PdPt5Cu2 in I4/mmm was studied in GGA-PBEsol, where its volume equals 14.1 A^3/atom.

NaLa2FeO6 in R-3 was studied in GGA-PBEsol, where its volume equals 12.1 A^3/atom.

AuO in P4_2/mmc was studied in HSE06, where its volume equals 15.1 A^3/atom.

Fe5Pt in Cmmm was studied in r²SCAN, where its volume equals 12.5 A^3/atom.

Within r²SCAN, ordered Pd3In1.5Ga0.5Hf in Cmmm is found to have a volume of 17.3 A^3/atom.

Within r²SCAN+D3(BJ), Al2S3 (aluminium sulphide) in C2/m is found to have a volume of 22.3 A^3/atom.

Ru7Rh2 in P-31m was studied in GGA-PBEsol, where its volume equals 13.4 A^3/atom.

GeSi2 in P3m1 was studied in GGA-PBEsol, where its volume equals 20.9 A^3/atom.

CaZrO3 (calcium zirconium oxide) in Cmcm was studied in LDA, where its volume equals 12.1 A^3/atom. As measured, CaZrO3 (Pm-3m) has a volume of 12.99 Å³/atom (diffraction).

AgBSSe in I2_12_12_1 was studied in r²SCAN, where its volume equals 17.5 A^3/atom.

K2SnSe3 in P-1 (-0.5% biaxial strain in the (001) plane) was studied in GGA-PBEsol, where its volume equals 32.6 A^3/atom.

LiVOsPb in F-43m was studied in PET-MAD-S 1.6 (machine-learned potential), where its volume equals 15.6 A^3/atom.

Within optB86b-vdW, WFe2 in Fd-3m is found to have a volume of 12.0 A^3/atom.

In4AlAs4Sb in R3m was studied in r²SCAN, where its volume equals 28.6 A^3/atom.

Within vdW-DF3-opt1, V5Mo2 in I4/mmm (under 10 GPa) is found to have a volume of 13.0 A^3/atom.

ordered Sc0.5Al0.5N in C2/m was studied in LDA, where its volume equals 11.1 A^3/atom.

Within GGA-PBEsol, BaYSe2F in P4/mmm (-3% biaxial strain in the (001) plane) is found to have a volume of 25.0 A^3/atom.

Within vdW-DF3-opt1, ordered TiMoSe2.5Te1.5 in P3m1 ((0001)-plane biaxial strain: +3%) is found to have a volume of 23.6 A^3/atom.

Within r²SCAN+D3(BJ)-ATM, Mg3ZnO4 in Pm is found to have a volume of 11.7 A^3/atom.

MoRu3 in P6_3/mmc was studied in MS0, where its volume equals 13.9 A^3/atom.

Sr2HfSe4 in Pbam was studied in SevenNet-l3i5+D3(BJ) (machine-learned potential), where its volume equals 27.8 A^3/atom.

Zr2Cu3 in P4/nmm was studied in HSE12s, where its volume equals 16.4 A^3/atom.

Within HISS+SOC, Ti6PdSb2 in P-62m is found to have a volume of 17.6 A^3/atom.

B1 magnesium selenide ([001] axis strained uniaxially by +2.4%) was studied in r²SCAN, where its volume equals 20.7 A^3/atom.

AlInWO6 in P312 ((10-10)-plane biaxial strain: -1%) was studied in BEEF-vdW, where its volume equals 10.8 A^3/atom.

Na3Li3TePo2 in Imm2 was studied in GGA-PBEsol, where its volume equals 28.9 A^3/atom.

Within PET-MAD-S 1.6 (machine-learned potential), IrAgCu6 in P4/mmm is found to have a volume of 12.6 A^3/atom.

HfTiMoCu in P4mm was studied in PET-OMat-S (machine-learned potential), where its volume equals 16.5 A^3/atom.

Within HISS, ordered In0.75Al0.25P0.25As0.75 in R3m is found to have a volume of 25.8 A^3/atom.

NiCu3Al4 in P4/mmm was studied in r²SCAN, where its volume equals 12.6 A^3/atom.

ZrSiO4 in I41/amd (-1% biaxial strain in the (110) plane) was studied in GGA-PBEsol, where its volume equals 10.8 A^3/atom. Experimentally, unstrained ZrSiO4 (I41/amd) has a volume of 10.97 Å³/atom (diffraction).

Within vdW-DF3-opt1, ordered Cd0.25Zn0.75Te0.5Se0.5 in Amm2 is found to have a volume of 26.8 A^3/atom.